Relaxed structures from a DFT study of Ga on Si's site in Si2CN4 (Aea2)

They can include metastable forms and reference structures, such as a clean host or a free molecule. Learned potentials proposed many of the starting structures, and made any amorphous part.

A periodic cell (C12GaN48Si23, charge +1, net moment 2 μB), relaxed in HSE06 with forces of up to 0.15 eV/Å left:
84
Lattice="10.9346 0 0 5.4673 -6.963 -7.2743 5.4673 6.963 -7.2743" pbc="T T T"
C 16.394 0.022 -14.317
C 10.872 -0.137 -14.246
N 13.796 -1.166 -11.918
N 19.374 -1.15 -11.913
C 13.638 0.021 -11.854
C 19.161 0.029 -11.914
N 18.963 1.209 -11.876
N 13.456 1.202 -11.745
Si 7.693 -4.166 -9.749
Si 13.148 -4.14 -9.699
Si 15.892 -2.853 -9.731
Si 10.405 -2.804 -9.689
Si 11.456 2.826 -9.687
Si 16.943 2.755 -9.726
Si 8.701 4.136 -9.663
Si 14.214 4.161 -9.691
C 16.431 -0.06 -9.457
N 16.574 1.129 -9.494
N 10.748 -1.168 -9.447
N 16.288 -1.247 -9.36
C 10.934 0.015 -9.45
N 11.124 1.199 -9.402
N 17.069 -3.911 -9.114
N 11.637 -3.77 -8.952
N 8.893 -3.195 -8.953
N 14.371 -3.174 -8.958
N 12.965 3.232 -8.952
N 15.709 3.687 -8.953
N 7.504 3.129 -8.942
N 10.23 3.787 -8.946
Ga 6.01 -4.224 -7.305
Si 11.465 -4.136 -7.28
Si 8.75 -2.847 -7.269
Si 14.11 -2.737 -7.324
Si 7.698 2.775 -7.27
Si 13.124 2.881 -7.282
Si 15.882 4.002 -7.303
Si 10.39 4.172 -7.28
N 5.509 5.646 -7.21
N 13.773 -1.121 -7.099
C 13.65 0.075 -7.084
N 11.117 -5.758 -7.004
N 8.344 -1.218 -7.028
C 8.203 -0.03 -7.033
N 8.057 1.162 -6.982
N 13.533 1.26 -7.018
N 10.739 5.803 -7.031
N 5.294 -5.927 -6.75
N 7.611 -3.833 -6.474
N 12.989 -3.755 -6.525
N 10.284 -3.14 -6.527
N 15.602 -3.107 -6.46
N 6.173 3.137 -6.504
N 11.623 3.227 -6.532
N 8.877 3.789 -6.536
N 14.375 3.82 -6.536
Si 11.468 2.846 -4.861
Si 8.73 4.171 -4.866
Si 14.221 4.172 -4.855
Si 7.688 -4.126 -4.816
Si 13.126 -4.128 -4.846
Si 4.906 -2.79 -4.752
Si 10.412 -2.783 -4.846
Si 6.018 2.833 -4.816
N 5.284 -1.168 -4.627
N 10.799 -1.165 -4.569
C 5.473 0.02 -4.625
C 10.95 0.025 -4.626
N 5.662 1.196 -4.582
N 11.104 1.213 -4.633
N 6.145 -3.767 -4.092
N 11.616 -3.782 -4.105
N 3.394 -3.173 -4.066
N 8.898 -3.142 -4.085
N 7.527 3.198 -4.094
N 13.005 3.198 -4.145
N 4.795 3.8 -4.099
N 10.246 3.831 -4.139
N 2.655 1.172 -2.252
C 2.746 -0.021 -2.208
C 8.261 0.011 -2.165
N 8.031 1.185 -2.189
N 2.838 -1.215 -2.109
N 8.508 -1.162 -2.078

A periodic cell (C12GaN48Si23, charge +1, net moment 2 μB), relaxed in DD-RSH-CAM with forces of up to 0.14 eV/Å left:
84
Lattice="10.9346 0 0 5.4673 -6.963 -7.2743 5.4673 6.963 -7.2743" pbc="T T T"
C 10.852 -0.133 -14.273
C 16.396 0.015 -14.338
N 19.398 -1.149 -11.955
N 13.819 -1.16 -11.919
C 13.637 0.018 -11.886
C 19.162 0.018 -11.938
N 18.944 1.189 -11.895
N 13.429 1.19 -11.821
Si 7.697 -4.149 -9.74
Si 13.149 -4.149 -9.694
Si 10.414 -2.81 -9.686
Si 15.879 -2.837 -9.725
Si 11.456 2.819 -9.672
Si 16.945 2.768 -9.706
Si 14.21 4.154 -9.676
Si 8.702 4.138 -9.648
N 10.746 -1.169 -9.475
C 10.941 0.006 -9.477
C 16.416 -0.038 -9.482
N 16.616 1.135 -9.493
N 16.215 -1.211 -9.416
N 11.138 1.182 -9.442
N 17.094 -3.834 -9.092
N 11.654 -3.75 -8.928
N 8.916 -3.215 -8.935
N 14.376 -3.207 -8.933
N 7.49 3.168 -8.917
N 12.956 3.239 -8.931
N 15.698 3.68 -8.934
N 10.224 3.77 -8.927
Ga 6.039 -4.176 -7.3
Si 11.473 -4.146 -7.263
Si 8.774 -2.829 -7.259
Si 14.09 -2.742 -7.315
Si 7.698 2.782 -7.259
Si 13.112 2.862 -7.27
Si 15.871 3.964 -7.284
Si 10.391 4.169 -7.265
N 5.434 5.65 -7.189
N 8.409 -1.19 -7.062
N 13.774 -1.128 -7.118
C 8.234 -0.015 -7.064
C 13.626 0.057 -7.103
N 11.137 -5.775 -7.035
N 8.054 1.164 -7.021
N 13.485 1.23 -7.045
N 10.723 5.806 -7.05
N 5.327 -5.917 -6.819
N 12.989 -3.756 -6.502
N 10.289 -3.167 -6.504
N 6.183 3.149 -6.489
N 11.626 3.234 -6.514
N 8.886 3.777 -6.518
N 14.377 3.768 -6.518
N 7.611 -3.763 -6.448
N 15.593 -3.104 -6.43
Si 8.729 4.17 -4.855
Si 7.694 -4.119 -4.806
Si 13.132 -4.139 -4.828
Si 10.419 -2.788 -4.832
Si 6.02 2.825 -4.81
Si 11.47 2.841 -4.85
Si 14.221 4.16 -4.849
Si 4.914 -2.775 -4.714
N 5.248 -1.153 -4.609
N 10.768 -1.156 -4.593
C 5.469 0.022 -4.617
C 10.95 0.023 -4.637
N 5.686 1.185 -4.592
N 11.134 1.2 -4.637
N 11.634 -3.759 -4.08
N 6.159 -3.745 -4.068
N 8.917 -3.169 -4.059
N 7.519 3.209 -4.08
N 12.998 3.213 -4.129
N 4.786 3.771 -4.086
N 10.233 3.797 -4.12
N 3.412 -3.202 -4.042
N 2.879 -1.193 -2.154
C 2.738 -0.01 -2.22
C 8.257 0.005 -2.185
N 2.591 1.172 -2.236
N 8.023 1.172 -2.204
N 8.509 -1.16 -2.107
